With DFT-PBE, we obtain for rhombohedral ZnHfO3 in R3c a mean atomic volume of 11.7 Å³/atom.
Calculations on Ta5C6 in P63/mcm with PET-OMAD-S (machine-learned potential) yield a mean atomic volume of 11.6 Å³/atom.
With MEAM (force field), we obtain for wurtzite AlN in P63mc ((0001) in-plane biaxial strain of -1.6%) a mean atomic volume of 10.3 Å³/atom. In the lab, unstrained AlN (P63mc) shows a volume of 10.43 Å³/atom (diffraction).
With MACE-MPA-0 (machine-learned potential), we obtain for rhombohedral LaCrO3 in R-3c a mean atomic volume of 12.3 Å³/atom. In experiments on it, the volume is 11.79 Å³/atom (diffraction).
Calculations on MgTiO3 in P4mm with DFT (LDA) yield a mean atomic volume of 11.7 Å³/atom. Measurements on MgTiO3 (R-3) find a volume of 10.26 Å³/atom (diffraction).
Calculations on BaCaTi2O6 in P4/mmm (-2.4% biaxial strain in the (110) plane) with DFT-PBE yield a mean atomic volume of 11.9 Å³/atom.
With PBE+D3(BJ), we obtain for orthorhombic W2TiMoSe8 in Pmm2 ((010) in-plane biaxial strain of +1%) a mean atomic volume of 20.4 Å³/atom.
Calculations on cubic Mn2SiO4 in Fd-3m with PET-OMat-S (machine-learned potential) (remark: not the ground state) yield a mean atomic volume of 10.9 Å³/atom. In the lab, Mn2SiO4 (Pnma) shows a volume of 11.62 Å³/atom (diffraction).
With EAM (force field), we obtain for TiMoCoAl5 in P4/mmm (+1.5% uniaxial strain along [100]) a mean atomic volume of 16.2 Å³/atom.
With DFT (LDA), we obtain for zinc blende FeN in F-43m ((001) in-plane biaxial strain of +0.5%) a mean atomic volume of 9.0 Å³/atom. Measurements on unstrained FeN (F-43m) find a volume of 9.99 Å³/atom (diffraction).
Calculations on orthorhombic Ga5AlP6 in C222 ((001) in-plane biaxial strain of +1.2%) with DFT-PBEsol yield a mean atomic volume of 20.4 Å³/atom.
With PBE+D3(BJ), we obtain for trigonal ordered ScTe0.5Se0.5 in P3m1 (-2.25% [1-100] uniaxial strain) a mean atomic volume of 23.6 Å³/atom.